First-principles data

Task: estimate the r²SCAN+rVV10 result for YInSe₂ (R3m, no. 160) (remark: without LO-TO splitting).
Answer: maximum zone-center phonon frequency (no LO-TO splitting) 201 1/cm

Q: What does r2SCAN give for BaS₂O₇ (P-1, no. 2) (remark: without LO-TO splitting)?
A: The maximum zone-center phonon frequency (no LO-TO splitting) is 1342 1/cm.

Task: estimate the r2SCAN result for Ba₃Si₄P₆ (P2₁/m, no. 11) (remark: without LO-TO splitting).
Answer: maximum zone-center phonon frequency (no LO-TO splitting) 499 1/cm

Task: estimate the r2SCAN result for LaHfSbO₆ (P-31c, no. 163) (remark: without LO-TO splitting).
Answer: maximum zone-center phonon frequency (no LO-TO splitting) 670 1/cm

Q: What does r2SCAN give for type-II clathrate Si (remark: without LO-TO splitting)?
A: The maximum zone-center phonon frequency (no LO-TO splitting) is 488 1/cm.
In the lab, Si (diamond cubic, Fd-3m) shows a highest zone-centre phonon of 520 cm⁻¹ (single crystal, micro-Raman).

Task: estimate the r²SCAN+U result for Ca₂Cr₂O₇ (P-1, no. 2) (remark: without LO-TO splitting).
Answer: maximum zone-center phonon frequency (no LO-TO splitting) 923 1/cm

Q: What does r2SCAN give for Sr₃ScIrO₆ (R-3c, no. 167) (remark: without LO-TO splitting)?
A: The maximum zone-center phonon frequency (no LO-TO splitting) is 624 1/cm.

Task: estimate the r²SCAN+rVV10 result for La₃NTe₃ (C2/m, no. 12) (remark: without LO-TO splitting).
Answer: maximum zone-center phonon frequency (no LO-TO splitting) 446 1/cm

Task: estimate the r2SCAN result for CsZn₄As₃ (P4/mmm, no. 123) (remark: without LO-TO splitting).
Answer: maximum zone-center phonon frequency (no LO-TO splitting) 231 1/cm

Q: What does r²SCAN+rVV10 give for Pb3O2I2 (Pnma) (remark: without LO-TO splitting)?
A: The maximum zone-center phonon frequency (no LO-TO splitting) is 471 1/cm.

Task: estimate the r2SCAN result for CaGaIrO₆ (P-31c, no. 163) (remark: without LO-TO splitting).
Answer: maximum zone-center phonon frequency (no LO-TO splitting) 740 1/cm

Task: estimate the r2SCAN result for FeGa₃ (P4₂/mnm, no. 136) (remark: without LO-TO splitting).
Answer: maximum zone-center phonon frequency (no LO-TO splitting) 346 1/cm
Measurements on it find a highest zone-centre phonon of 331.8 cm⁻¹ (tetragonal, single crystal, 100 K, polarised micro-Raman).

Task: estimate the r2SCAN result for CaY₂F₈ (C2/m, no. 12) (remark: has imaginary modes; without LO-TO splitting).
Answer: maximum zone-center phonon frequency (no LO-TO splitting) 466 1/cm

Task: estimate the r²SCAN+rVV10 result for Rb₂SiS₃ (C2/m, no. 12) (remark: without LO-TO splitting).
Answer: maximum zone-center phonon frequency (no LO-TO splitting) 591 1/cm

Q: What does r2SCAN give for BaMgSi (Pnma, no. 62) (remark: without LO-TO splitting)?
A: The maximum zone-center phonon frequency (no LO-TO splitting) is 265 1/cm.

Task: estimate the r2SCAN result for Mn₅C₂ (C2/c, no. 15) (remark: without LO-TO splitting).
Answer: maximum zone-center phonon frequency (no LO-TO splitting) 611 1/cm

Q: What does r²SCAN+U give for MgFe₂O₄ (Cmcm, no. 63) (remark: without LO-TO splitting)?
A: The maximum zone-center phonon frequency (no LO-TO splitting) is 678 1/cm.

Q: What does r²SCAN+U give for beta-NiUO₄ (remark: without LO-TO splitting)?
A: The maximum zone-center phonon frequency (no LO-TO splitting) is 735 1/cm.

Task: estimate the r²SCAN+U result for MnRh2TeO8 (P2/m) (remark: has imaginary modes; without LO-TO splitting).
Answer: maximum zone-center phonon frequency (no LO-TO splitting) 731 1/cm

Task: estimate the r2SCAN result for La2CuRhO6 (R-3) (remark: without LO-TO splitting).
Answer: maximum zone-center phonon frequency (no LO-TO splitting) 566 1/cm

Task: estimate the r²SCAN+U result for Ca₂Cr₃O₈ (P-1, no. 2) (remark: without LO-TO splitting).
Answer: maximum zone-center phonon frequency (no LO-TO splitting) 703 1/cm

Q: What does r2SCAN give for La₂MgRuO₆ (R-3, no. 148) (remark: without LO-TO splitting)?
A: The maximum zone-center phonon frequency (no LO-TO splitting) is 711 1/cm.

Q: What does r²SCAN+U give for Ca₄MnF₁₀ (R-3m, no. 166) (remark: without LO-TO splitting)?
A: The maximum zone-center phonon frequency (no LO-TO splitting) is 456 1/cm.

Q: What does r2SCAN give for NbFeSb (F-43m, no. 216) (remark: without LO-TO splitting)?
A: The maximum zone-center phonon frequency (no LO-TO splitting) is 266 1/cm.

Q: What does r²SCAN+U give for Ca₂ScMoO₆ (P2₁/c, no. 14) (remark: without LO-TO splitting)?
A: The maximum zone-center phonon frequency (no LO-TO splitting) is 789 1/cm.

Task: estimate the r2SCAN result for CuAu-ordered GaAlAs2 (P-4m2) (remark: without LO-TO splitting).
Answer: maximum zone-center phonon frequency (no LO-TO splitting) 374 1/cm

Task: estimate the r²SCAN+rVV10 result for Y₂Te₃ (C2/m, no. 12) (remark: without LO-TO splitting).
Answer: maximum zone-center phonon frequency (no LO-TO splitting) 195 1/cm

Task: estimate the r²SCAN+U result for MgMnZrS₄ (Imma, no. 74) (remark: without LO-TO splitting).
Answer: maximum zone-center phonon frequency (no LO-TO splitting) 371 1/cm

Q: What does r²SCAN+rVV10 give for LiBC2O4F2·2H2O (P21/c) (remark: without LO-TO splitting)?
A: The maximum zone-center phonon frequency (no LO-TO splitting) is 3779 1/cm.

Task: estimate the r2SCAN result for Ba₂WN₃ (P-1, no. 2) (remark: without LO-TO splitting).
Answer: maximum zone-center phonon frequency (no LO-TO splitting) 876 1/cm

Task: estimate the r²SCAN+rVV10 result for Ca2ZnSbAs (P21/m) (remark: without LO-TO splitting).
Answer: maximum zone-center phonon frequency (no LO-TO splitting) 279 1/cm

Task: estimate the r2SCAN result for CrTiVSe₄ (Cm, no. 8) (remark: without LO-TO splitting).
Answer: maximum zone-center phonon frequency (no LO-TO splitting) 302 1/cm